## BaSO$_4$ in P6$_2$22
r2SCAN results
mean atomic volume: 19.5 Å³ per atom
observed: BaSO4 (Pnma): volume 14.44 Å³/atom (diffraction)

## FeF$_3$ in C2
r²SCAN+U results
mean atomic volume: 13.3 Å³ per atom
observed: FeF3 (R-3c): volume 12.98 Å³/atom (diffraction)

## MnSc$_2$HfSe$_6$ in Fdd2
r²SCAN+rVV10 results
D$_{calc}$: 5.60 g/cm3
E$_{coh}$ per atom: 5.09 eV/atom

## Fe2Ir4ZnAl in P4/mmm
r2SCAN results
magnetic moment: 1.13 Bohr magnetons per atom

## CoNi$_2$ in Pnma, double counting: fixed, kelvin: 600
PBEsol+DMFT at 600 K with a fixed double counting, paramagnetic results
paramagnetic DMFT band gap: 0.0 eV
DMFT mass enhancement 1/Z: 2.40
coefficient of the T-linear electronic heat capacity per formula unit in DMFT: 67.3 mJ/(mol K²)
largest PM-state long-lived site magnetic moment along one axis calculated with DMFT: 1.10 Bohr magnetons
maximum DMFT instantaneous local moment √⟨m_z²⟩: 1.71 Bohr magnetons

## Ni$_2$W$_3$Cl$_{14}$ in P-1
r²SCAN+U+rVV10 results
D$_{calc}$: 4.07 g/cm3

## Sb$_2$TeSe$_2$ in R-3m
vdW-DF-cx results
formation energy from the elements: -0.18 eV/atom

## Zn3TeSe2O4 in P1, no spin
r²SCAN+rVV10 results
D$_{calc}$: 5.29 g/cm3
E$_{coh}$ per atom: 3.56 eV/atom